Calculated properties

## YTaO<sub>4</sub> in Cmmm
GGA-PBE results
mass per unit volume: 6.829 g cm⁻³
nearest-neighbor distance averaged over all atoms: 2.039 Å
length of lattice vector a: 6.963 Å
b: 7.198 Å
unit-cell parameter c: 3.239 Å
⟨d<sub>NN</sub>⟩ (Y site, 6-fold coordination): 2.254 Å
measured: YTaO4 (phase not stated): density 7.5 g/cm³ (Nb-activated phosphor)

## CoTaSi<sub>2</sub> in Pmmm
optB86b-vdW results
density of electronic states g(E) within roughly 0.2 eV on either side of the Fermi level: 0.730 states/eV per atom
average Fermi velocity: 3.432 10⁵ m/s

## γ-CuI in F-43m
PBEsol+D3 results
mean atomic volume: 25.5 A^3/atom
measured: volume 29.08 Å³/atom (diffraction)

## BaSeO<sub>4</sub> in F-43m, fixed BaSO<sub>4</sub> cell
PBE0@PBE results
theoretical electronic band gap: 6.30 eV

## GaNbTe<sub>2</sub> in P-3m1
PET-OMAD-S (machine-learned potential) results
compression modulus: 42 GPa

## antifluorite Na<sub>2</sub>Se
GGA-PBEsol results
electron band mass: 0.23 mₑ

## griceite (LiF)
PBE+D3 results
theoretical smallest direct gap: 9.229 eV
measured: band gap 13.6 eV (direct, at zone centre)

## 2H-AlN
HSE06@PBE results
theoretical smallest direct gap: 5.602 eV
measured: band gap 6.23 eV (wurtzite)

## In<sub>2</sub>As<sub>2</sub>AlP<sub>5</sub> in R3m
PET-OMat-S (machine-learned potential) results
G<sub>VRH</sub>: 20.17 GPa
isotropic Young's modulus in the Voigt–Reuss–Hill (VRH) scheme: 53.90 GPa
Poisson's ratio (Voigt–Reuss–Hill average): 0.336
longitudinal acoustic velocity (polycrystalline average): 4.567 km s⁻¹
polycrystalline transverse sound velocity: 2.269 km s⁻¹
θ<sub>D</sub> from elastic constants: 263.6 K

## CoAl<sub>7</sub> in Pmmm
r²SCAN results
theoretical electronic band gap: 0.00 eV

## As<sub>2</sub>Te<sub>3</sub>, two-dimensional (2D) nanosheet
WC results
theoretical smallest direct gap: 0.815 eV

## YLuTa<sub>2</sub>O<sub>8</sub> in P2
GGA-PBEsol results
theoretical electronic band gap: 4.06 eV

## hcp Ag in P6<sub>3</sub>/mmc, biaxial ε<sub>∥</sub> = -1.5%, (0001) plane
PET-OMat-S (machine-learned potential) results
mean atomic volume: 17.6 A^3/atom
measured: unstrained Ag (P63/mmc): volume 17.81 Å³/atom (diffraction)

## antifluorite Li2S in Fm-3m, +2% biaxial strain in the (001) plane
MS2 results
mean atomic volume: 15.7 A^3/atom
measured: unstrained Li2S (Fm-3m): volume 15.62 Å³/atom (diffraction)

## alpha-quartz-type AlPO<sub>4</sub>
MACE-MPA-0 (machine-learned potential) results
mean atomic volume: 14.0 A^3/atom
measured: volume 12.89 Å³/atom (diffraction)

## TiNi<sub>2</sub>AuZn<sub>2</sub> in P4mm, biaxial ε<sub>∥</sub> = -1.6%, (100) plane
optB86b-vdW results
density of electronic states g(E) within roughly 0.2 eV on either side of the Fermi level: 0.723 states/eV per atom